- Cs2PdCuCl6 [I4/mmm], Br substituting for Cl (next to 1 Cu), 1 in 24: DFT (r2SCAN) electronic density of states near the Fermi level (within about 0.4 eV) 0.253 states/eV per atom
- TiRu3CoRh3 [Pmm2]: DFT (r2SCAN) magnetic moment 0.25 μB/atom
- rock-salt stannous telluride [Fm-3m], nickel replacing tin, site fraction 1/16: DFT (r2SCAN) a 6.347 Å, mean dopant-site bond length (CN = 6) 2.678 Å, volumetric strain based on volume per atom -1.119 %
- ZnPtSr [P-6m2]: r2SCAN-L (remark: doubtful: it includes the strain energy of another functional's geometry) E_f -0.76 eV atom⁻¹
- CuFe3Sb4Te4 [Pm]: PET-OMat-S (machine-learned potential) (remark: not the ground state) transverse elastic wave velocity in the polycrystal 1.214 km s⁻¹, Debye temperature from elastic wave velocities 132.3 K
- manganous carbonate [P2/c]: DFT (r2SCAN) (remark: not the ground state) atomic volume 10.6 A^3/atom; vs experimental value: MnCO3 (R-3c): volume = 10.29 Å³/atom (295 K, diffraction)
- ordered Sr0.75Ca0.25Zn [P4/mmm], hafnium replacing calcium, site fraction 1/4: AM05 electronic density of states near the Fermi level (within about 0.4 eV) 0.647 states/eV per atom
- BiGaTe2 [R-3m], (10-10) facet, film thickness 7.6 Å: hybrid DFT (HSE06) electron affinity 4.13 eV
- Sn2Pb3Se2Te3 [R3m]: DFT-PBEsol E_f -0.40 eV atom⁻¹
- Sn2CaTe3, (001)-oriented slab, approximately 13 Å thick, {110} in cubic notation, with sulfur replacing the outermost tellurium: DFT-PBEsol calculated smallest valence-to-conduction band gap at the same k-point 0.735 eV
- ordered Mg0.75Cd0.25Pt [Fmmm]: DFT (r2SCAN) a 5.913 Å, b 5.909 Å, cell parameter along the c axis 14.54 Å, mass density 12.62 g/cc, average nearest-neighbor distance 2.747 Å, avg. distance from Cd to its 12 NNs 2.862 Å
- Bi3Ba [Pm-3m], (111) facet, film thickness 11.7 Å: TASK calculated energy band gap 0.00 eV
- Mg2Pt3Pd8 [P-1], (010) surface, 5.9 Å film: rev-vdW-DF2 electronic density of states near the Fermi level (within about 0.2 eV) 1.331 states/eV per atom
- ZnTl2F4 [I4/mmm], (001) facet, film thickness 6.9 Å: hybrid DFT (HSE06) ionization potential 6.86 eV
- Pd6SrSi4 [P-6m2]: DFT (r2SCAN) a 7.053 Å, cell parameter along the c axis 4.015 Å
- Sn2Si4C3Ge3 [P1]: DFT (r2SCAN) a 3.542 Å, b 5.993 Å, cell parameter along the c axis 9.737 Å